Computed values

GaCr3 in Pm-3n | PET-OMat-S (machine-learned potential) | volume 12.1 Å³/atom; vs observed: volume 12.58 Å³/atom (diffraction)
GaInBa2O5 in Cm | r2SCAN | volume 16.2 Å³/atom
Sn5Ge3Si2 in Imm2 | r2SCAN | volume 28.1 Å³/atom
Pd7Ta in I4/mmm | EAM (force field) | volume 15.2 Å³/atom
Cr2LaSi2 in I4/mmm | MACE-MPA-0 (machine-learned potential) | volume 18.0 Å³/atom
VTi4Ge3 in I4/mcm, -2.4% uniaxial strain parallel to [110] | PET-OMAD-S (machine-learned potential) | volume 14.8 Å³/atom
Zn4NaAs3 in R-3m, -1.6% uniaxial strain parallel to [11-20] | PBEsol | volume 19.7 Å³/atom; vs observed: unstrained Zn4NaAs3 (R-3m): volume 20.61 Å³/atom (200 K, diffraction)
C4H4O2 in P-1, at 4 GPa | HSE06+D3 | volume 8.3 Å³/atom; vs observed: C4H4O2 (P-1) at ambient pressure: volume 10.77 Å³/atom (226 K, diffraction)
Pt2NiAl3 in I-42d | r2SCAN | volume 16.5 Å³/atom
C22H18B2 in P21/c, at 4 GPa | HSE06+D3 | volume 7.7 Å³/atom; vs observed: C22H18B2 (P21/c) at ambient pressure: volume 9.31 Å³/atom (108 K, diffraction)
InAu2Pd in P3m1, -2.25% uniaxial strain parallel to [11-20] | PBEsol | volume 17.5 Å³/atom
Pd6NbTa in P-6m2 | r2SCAN | volume 15.3 Å³/atom
Pb4CdSeTe4 in Imm2 | r2SCANh | volume 33.6 Å³/atom
triclinic copper(II) tungstate in P-1, +2.4% equibiaxial strain in (001) | PBEsol | volume 11.3 Å³/atom; vs observed: unstrained CuWO4 (P-1): volume 11.02 Å³/atom (diffraction)
HfZr2TiTe8 in P2/m | HSE06+D3(BJ) | volume 27.0 Å³/atom
SiSe2 in P-3m1, +0.75% biaxial strain in the (0001) plane | r2SCAN+D3(BJ) | volume 21.7 Å³/atom; vs observed: unstrained SiSe2 (Ibam): volume 28.28 Å³/atom (diffraction)
Mo2IrNiSi2 in F-43m, at 4 GPa | PBEsol | volume 14.9 Å³/atom
ZnTa2 in Fmmm, +2% uniaxial strain parallel to [010] | PBEsol | volume 16.6 Å³/atom
Al3ScN4 in P-43m | SCAN | volume 11.4 Å³/atom
AlCr6P in Pm-3 | MS1 | volume 11.2 Å³/atom
Ca2TaPbO6 in R3 | r2SCAN | volume 14.1 Å³/atom
Zn5Ir4 in I4/mmm | PBEsol | volume 13.8 Å³/atom
AlW5 in C2/m | HSE12s | volume 15.6 Å³/atom
carbon disulphide in R-3c | r2SCAN+D3(BJ) | volume 26.2 Å³/atom